DFT results

## Re2Ti [P6_3/mmc]
PET-OMat-S (machine-learned potential) results
modulus of rigidity (Hill average): 51.40 GPa
isotropic Young's modulus in the Voigt–Reuss–Hill (VRH) scheme: 144.7 GPa
elastic modulus C11: 351.3 GPa
elastic modulus C12: 227.4 GPa
elastic modulus C13: 200.8 GPa
elastic modulus C33: 374.0 GPa

## InScO3(11-20) [R3c], 5.4 Å slab
LDA results
computed energy band gap: 2.2 eV

## PtCoSi2(100) [Pmn2_1], 6.8 Å slab
MACE-MPA-0 (machine-learned potential) results
E_surf: 1.9 J/m²

## C40 TaSi2 [P6422], (0001) surface, 4.4 Å film
PET-OMAD-S (machine-learned potential) results
E_surf: 2.2 J/m²

## SnO2 (tin dioxide) [P4_2/nmc], V_O (q = 0), in the tin-rich limit, using a cell of 24 atoms
r2SCAN results
formation enthalpy: 0.9 eV

## SnSeS(110) [Imma], 8.0 Å slab
r2SCAN results
electron affinity χ: 5.0 eV

## orthorhombic germanium selenide, freestanding sheet, 3 monolayers
rev-vdW-DF2 results
computed energy band gap: 0.9 eV
measured: GeSe (Pnma): band gap 1.26 eV (nanostructure, 4 layers, diffuse reflectance)

## CuAu7 [Fm-3m]
PBE results
bulk modulus B_0: 141 GPa

## H4MgZnO4 [C2/m]
PBE+D3(BJ) results
D_calc: 3.249 g/cm³
average nearest-neighbor distance: 1.197 Å
lattice constant a: 10.69 Å
b lattice parameter: 3.185 Å
c-axis lattice parameter: 5.520 Å
β angle of the conventional unit cell: 120.9 degrees

## Sc3LiNa2S6 [P2/m], Zr_Sc (site 1 of 2), 1 in every 6 substituted
HSE06 results
computed maximum gap around the Fermi energy: 0.613 eV
computed energy of the lowest unoccupied state relative to the highest occupied state: 0.000 eV

## beta-TaNO [P21/c], (001) surface, 10.3 Å film
r2SCAN results
average nearest-neighbor distance: 1.967 Å
z_max − z_min of the slab's atomic positions: 9.893 Å
minimum interatomic distance: 1.910 Å

## delta-titanium hydride(110), 4.7 Å slab
PBE results
vacuum work function: 3.3 eV

## GaInScN3 [Imm2], V_Sc (q = 0), biaxial ε_∥ = -2.4% on (001) ≡ {001}_tet, 30 atoms/cell
PBEsol results
net μ_spin per cell: 3.001 Bohr magnetons
maximum local spin moment: 0.475 Bohr magnetons

## Mg3CdH2F6 [C2/m]
GLLB-SC results
remark: doubtful
orientationally averaged effective hole mass (harmonic average): 2.606 m_0

## La2GeBr2 [R-3m]
r²SCAN+D3(BJ) results
lattice constant a: 4.404 Å
c-axis lattice parameter: 29.84 Å
D_calc: 5.071 g/cm³
average nearest-neighbor distance: 3.074 Å
average interlayer distance d: 9.948 Å

## zinc-blende AlAs [F-43m], (110) surface, 8.0 Å film
HSE06@PBE results
ionization energy: 5.8 eV
measured: AlAs (F-43m): ionisation energy 6 eV

## LiInAsCl [R3m]
PBE+D4 results
computed E_g^dir: 0.965 eV

## TiHfSi2(010) [Pmc2_1], 15.4 Å slab
PBE results
electronic density of states near the Fermi level (within about 0.2 eV): 0.618 states/eV per atom

## Pd4Se(001) [P-42_1c], 11.3 Å slab
PBEsol results
electronic density of states near the Fermi level (within about 0.2 eV): 0.642 states/eV per atom

## Nb2TaZrN4(11-20) [P3m1], 6.0 Å slab
r²SCAN+D3(BJ)-ATM results
electronic density of states near the Fermi level (within about 0.2 eV): 0.559 states/eV per atom

## fcc La [Fm-3m], (001) surface, 15.4 Å film
r2SCAN results
average nearest-neighbor distance: 3.603 Å
z_max − z_min of the slab's atomic positions: 12.62 Å
minimum interatomic distance: 3.590 Å

## Mg3P2 (magnesium phosphide) [P-3m1], (11-20) face, 6.2 Å slab
PBEsol+D3 results
remark: doubtful: it includes the strain energy of another functional's geometry
E_surf: 1.3 J/m²

## In2Al4As3P3 [P3m1]
PET-OMat-S (machine-learned potential) results
polycrystalline transverse sound velocity: 3.013 km s⁻¹
θ_D from elastic constants: 346.6 K

## V2Cl2FBr3, freestanding sheet
r²SCAN+rVV10 results
maximum local spin moment: 1.555 Bohr magnetons